Simulation summary

* orthorhombic Ga3Al3PAs5 in Pmm2, no. 25, neutral Ga antisite on the As site (next to 4 Al), 24-atom cell: HSE (remark: doubtful: the moment doesn't fit the electron count, so bands are partly filled on this k-mesh) calculated maximum bandgap in the neighbourhood of the Fermi energy 0.386 eV, calculated HOMO-LUMO energy gap ΔEHL 0.000 eV, total spin magnetic moment of the cell 1.5 μ_B, maximum atom-resolved spin moment 0.281 μ_B
* In4NP3 in P3m1, neutral P vacancy (site 1 of 3), 32-atom cell, from the pure elements: HSE (remark: doubtful: it includes the strain energy of another functional's geometry) ΔEf 2.3 eV
* orthorhombic Nb6Mo5Ge (001) in Immm, no. 71, 20.3 Å film: HSE03 vacuum work function 4.8 eV
* monoclinic Ag2MnF5 in C2/c, no. 15: PBEsol+DMFT long-time d-shell moment in the paramagnet (maximum over sites) 3.929 μ_B, largest instantaneous d-shell magnetic moment 3.974 μ_B
* rhombohedral WTi2Si2C5 in R3m, no. 160, neutral Si-site vacancy (site 1 of 2), 40-atom cell, from the pure elements: HSE (remark: doubtful: it includes the strain energy of another functional's geometry) ΔEf 6.5 eV
* Ca2ZnNBi in P21/m: GGA-PBEsol bulk modulus B0 51 GPa
* rhombohedral ScBiTe3 in R3m, no. 160, ultrathin sheet, 1 layer: HSE06+D3 average nearest-neighbour interatomic distance 2.956 angstrom, thickness d from the bottommost to the topmost atom 7.152 angstrom, a 4.254 angstrom
* In7N3P3As in Cm: HSE density of states N(E) averaged over approximately EF ± 0.4 eV 0.027 states/eV per atom
* AlB2-type yttrium diboride, substitutional Na impurity at the Y site, 1 in 8: GGA-PBEsol 589 nm reflectivity 41.62 %, refractive index n (λ = 589 nm) 2.006, imaginary refractive index (589 nm) 2.170, refractive index n (λ = 193 nm) 2.350, imaginary refractive index (193 nm) 1.468
* TiNb3C2N2 in I4/mmm, (100) surface, 8.8 Å film: GGA-PBEsol vacuum work function 3.5 eV
* cubic ScPdNi4 in F-43m, no. 216, neutral Ni antisite on the Pd site, 24-atom cell: GGA-PBEsol density of states N(E) averaged over approximately EF ± 0.4 eV 1.395 states/eV per atom
* tetragonal Zr4RhGe (100) in I422, no. 97, 6.5 Å film: r²SCAN vacuum work function 3.2 eV
* Hf2TiTe6, neutral Ti-on-Te antisite (next to 3 Hf) in a sheet, 27-atom cell: SOGGA (remark: doubtful) vacuum work function 4.6 eV
* rhombohedral Na5H4F in R-3m, no. 166, neutral Na-site vacancy (site 3 of 3), 30-atom cell: r2SCAN+D4 calculated maximum bandgap in the neighbourhood of the Fermi energy 4.042 eV, calculated HOMO-LUMO energy gap ΔEHL 0.000 eV
* La8Sn5P in I-4, Pb substituting for Sn (site 1 of 2), 1 in 10: mBEEF (remark: doubtful: it includes the strain energy of another functional's geometry) substitutional energy 0.1 eV
* rhombohedral SrMg2Rh in R3m, no. 160, neutral Mg antisite on the Rh site, 32-atom cell, from the pure elements: GGA-PBEsol ΔEf 1.4 eV
* tetragonal La4YGa5 (101) in P4/mmm, no. 123, 14.4 Å film: GGA-PBEsol vacuum work function 3.3 eV
* rock-salt ZnO in Fm-3m, (110) surface, 4.5 Å film: GGA-PBEsol vacuum work function 5.0 eV [experiment: ZnO (wurtzite, P63mc): work function = 4.5 eV (nominal, varies with doping and surface)]
* monoclinic Sc6Te3SeS2 (010) in C2/m, no. 12, 5.8 Å film: GGA-PBEsol γ_surf 1.0 J m⁻²
* trigonal Pt4SSe2Te5 in P3m1, no. 156, neutral Se-site vacancy (site 2 of 2), 36-atom cell, from the pure elements: mBEEF (remark: doubtful: it includes the strain energy of another functional's geometry) ΔEf 1.3 eV
* Cu5Si in Cm, neutral Si-on-Cu antisite (site 3 of 5), 36-atom cell: GGA-PBEsol density of states N(E) averaged over approximately EF ± 0.4 eV 0.294 states/eV per atom
* monoclinic LaCoAs2 in C2/m, no. 12, substitutional Fe impurity at the Co site, 1 in 8: r²SCAN (remark: doubtful: the cells may differ in a second way, such as a distortion that only some of them made, so their differences needn't come from the stated change) a 5.732 angstrom, unit-cell parameter b 5.732 angstrom, c lattice constant 10.40 angstrom, per-atom volume change ΔV/V0 0.775 %
* Na3SmBr6 in R-3: r²SCAN density of states N(E) averaged over approximately EF ± 0.4 eV 0.173 states/eV per atom, spin polarization near the Fermi level 96.21 %, maximum atom-resolved spin moment 5.146 μ_B
* α-EuB3O6: GGA-PBEsol a 9.732 angstrom, unit-cell parameter b 8.085 angstrom, c lattice constant 6.273 angstrom [experiment: b = 8.033 Å (single crystal, single-crystal X-ray diffraction, on the paper's own axes)]
* rhombohedral Au8Al3 in R-3c, no. 167: GGA-PBEsol density of states N(E) averaged over approximately EF ± 0.4 eV 0.192 states/eV per atom
* open-framework elemental silicon (Si24), substitutional Ir atom (site 3 of 3), 1 in 60: r²SCAN a 3.816 angstrom, unit-cell parameter b 10.70 angstrom, c lattice constant 12.72 angstrom, average of the 4 shortest interatomic distances from the doping site 2.320 angstrom, per-atom volume change ΔV/V0 -0.205 %
* Mg3RhGa2 in Immm, (001) surface, 7.7 Å film: HISS (remark: doubtful: it includes the strain energy of another functional's geometry) γ_surf 0.8 J m⁻²
* LiAlSe2 in Pna21, (010) surface, 8.3 Å film: HSEsol ionization energy 6.9 eV
* monoclinic Rb2CaBr4 in C2/m, no. 12: HSE electron band mass 0.36 m₀
* LaVO3 in Pnma: GGA-PBEsol (remark: not the ground state) a 5.496 angstrom, unit-cell parameter b 7.771 angstrom, c lattice constant 5.489 angstrom [experiment: a = 5.558, b = 7.834, c = 5.549 Å (diffraction, on the paper's own axes)]
* LaSc2Ga2 in I4/mmm: rMS-RPBEl (remark: doubtful: it includes the strain energy of another functional's geometry) formation energy from the elements -0.5 eV/atom
* tetragonal RuCo4Si5 (110) in P4/mmm, no. 123, 8.0 Å film: GGA-PBEsol vacuum work function 4.8 eV